{"compound": "Ni2GeO4", "space_group": "Fd-3m", "system": "-3% [110] uniaxial strain", "method": "PBEsol", "largest spin moment on one atom [μB]": 1.542, "energy relative to the unstrained cell [meV/atom]": 6.011, "uniaxial stress, positive in tension [GPa]": -6.324, "measured": "unstrained Ni2GeO4 (spinel, Fd-3m): ordered moment 2.2 μB (for Ni, neutron diffraction)"}
{"compound": "PbMn2Cl6", "space_group": "P-31m", "method": "r2SCAN", "largest spin moment on one atom [μB]": 4.526}
{"compound": "ScCoC", "space_group": "P42/mmc", "system": "spins alternating (001) planes", "method": "PBEsol", "remark": "doubtful", "largest spin moment on one atom [μB]": 0.000}
{"compound": "Li2MnSnSe4", "space_group": "I-4", "system": "(110) in-plane biaxial strain of +1.5%", "method": "r2SCAN", "largest spin moment on one atom [μB]": 4.378, "energy relative to the unstrained cell [meV/atom]": 2.175, "mean in-plane stress, positive in tension [GPa]": 0.933}
{"compound": "DyCuOSe", "space_group": "P4/nmm", "system": "-2.25% biaxial strain in the (100) plane", "method": "r2SCAN", "largest spin moment on one atom [μB]": 4.806}
{"compound": "Fe6Al5Ga3", "space_group": "Pm", "method": "HSE06", "largest spin moment on one atom [μB]": 3.013}
{"compound": "Sc2V2O7", "space_group": "C2/m", "system": "ferromagnetically ordered", "method": "SCAN", "largest spin moment on one atom [μB]": 1.026}
{"compound": "alpha-O", "space_group": "C2/m", "method": "r2SCAN+rVV10", "largest spin moment on one atom [μB]": 0.830}
{"compound": "Sr3HfMn2O9", "space_group": "P-3m1", "method": "PBEsol", "largest spin moment on one atom [μB]": 2.537}
{"compound": "CsRbMgCrH6", "space_group": "P3m1", "system": "ferromagnetically ordered", "method": "PBEsol+SOC", "largest spin moment on one atom [μB]": 1.917, "largest orbital moment on one atom, in size [μB]": 0.005}
{"compound": "LiLu2FeO6", "space_group": "R-3", "system": "up-up-down magnetic order", "method": "r2SCANh", "largest spin moment on one atom [μB]": 2.554, "energy relative to the parallel start [meV per Fe atom]": -5.292}
{"compound": "CrIBr2", "space_group": "C2", "system": "spins ferromagnetic", "method": "HSE12", "largest spin moment on one atom [μB]": 3.112}
{"compound": "LiFeI4", "space_group": "P2/m", "system": "ferromagnetic (001) planes stacked antiferromagnetically", "method": "rev-vdW-DF2", "remark": "doubtful: a label or description may not fit the structure that was computed", "largest spin moment on one atom [μB]": 3.396, "energy relative to the ferromagnetic start [meV per Fe atom]": -20.08}
{"compound": "NiMoF6", "space_group": "R-3", "system": "+2.4% uniaxial deformation along [0001], cell otherwise fixed", "method": "PBEsol", "largest spin moment on one atom [μB]": 1.516, "energy relative to the unstrained cell [meV/atom]": 2.009, "uniaxial stress, positive in tension [GPa]": 2.080}
{"compound": "MnMoO4", "space_group": "P4/nbm", "method": "r2SCAN", "remark": "not the ground state", "largest spin moment on one atom [μB]": 4.533, "median energy of the optical transitions [eV]": 5.715}
{"compound": "Sm2O2Se", "space_group": "P-3m1", "method": "HSE06", "largest spin moment on one atom [μB]": 4.893}
{"compound": "CsOsF6", "space_group": "R-3m", "method": "rVV10", "largest spin moment on one atom [μB]": 2.191}
{"compound": "BaCo2Cl6", "space_group": "P-31m", "method": "rSCAN", "largest spin moment on one atom [μB]": 2.579}
{"compound": "W2V2SSe7", "space_group": "P3m1", "method": "HSE06+D3(BJ)", "largest spin moment on one atom [μB]": 1.238}
{"compound": "BaFe4O7", "space_group": "P63/m", "system": "+1.5% [1-100] uniaxial strain", "method": "HSE12", "remark": "not the ground state", "largest spin moment on one atom [μB]": 4.253}
{"compound": "pyrochlore Y2Ru2O7", "system": "-1.5% uniaxial deformation along [001], cell otherwise fixed", "method": "HSE06", "remark": "doubtful: the cells may be in different spin or electronic states, so their differences needn't come from the stated change", "largest spin moment on one atom [μB]": 0.064, "measured": "unstrained Y2Ru2O7 (cubic pyrochlore, Fd-3m): ordered moment 1.36 μB (for Ru, neutron powder diffraction)"}
{"compound": "Mn2GeCl6", "space_group": "C2/m", "system": "spins up-up-down-down", "method": "LDA", "largest spin moment on one atom [μB]": 4.433, "energy relative to the parallel start [meV per Mn atom]": -13.46}
{"compound": "Gd2CN2O2", "space_group": "P-3m1", "system": "-0.8% biaxial strain in the (0001) plane", "method": "vdW-DF2", "largest spin moment on one atom [μB]": 6.753}
{"compound": "NiGe2F6", "space_group": "C2/m", "method": "revPBE0", "largest spin moment on one atom [μB]": 1.806}